| crystal | symmetry | case | theory | remark | electron affinity [eV] | observed |
|---|---|---|---|---|---|---|
| orthorhombic tantala | Pmmn | (0 1 0)-oriented surface, d_slab = 13.0 Å | DFT (PBEsol) | - | 4.73 | Ta2O5 (phase not stated): electron affinity = 3.3 eV |
| TiSnS₄ | - | 2D slab | DFT (PBE) | - | 6.33 | - |
| cobalt(II) chloride | - | 2D slab | DFT (PBE) | - | 5.92 | - |
| 2H-molybdenum ditelluride | - | 2D slab, 1-layer | r²SCAN+rVV10 | - | 3.85 | MoTe2 (P63/mmc): electron affinity = 4.14 eV (film, 5.6 nm, UPS valence edge combined with the Tauc gap) |
| MgZn3O4 | R3m | (11-20) surface, 8.1 Å film | DFT (PBEsol) | - | 4.20 | - |
| trigonal InAlAsP | P3m1 | (11-20)-oriented surface, d_slab = 4.1 Å | DFT (PBE) | - | 3.61 | - |
| monoclinic BiSb₃Se₄Te₂ | Pm | 2D slab, 1-layer | PBE+D3(BJ) | - | 4.64 | - |
| beta-gallium(III) oxide | - | (1 0 0)-oriented surface, d_slab = 11.9 Å | HSE06@PBE | - | 4.37 | electron affinity = 4 eV (single crystal, (100) face, photoemission spectroscopy) |
| B4N3P | R-3m | sheet, 5 layers | r²SCAN+D3(BJ) | doubtful | 2.93 | - |
| MoSSe | Cm | sheet, 1 layer | HSE06@PBE | - | 3.68 | - |
| Ge2NBr | Pmn21 | sheet, 2 layers | HSE06@PBE | - | 4.13 | - |
| tetragonal ordered InAs₀.₆Sb₀.₄ | I-4m2 | (1 0 0)-oriented surface, d_slab = 6.7 Å | DFT (PBEsol) | - | 4.52 | - |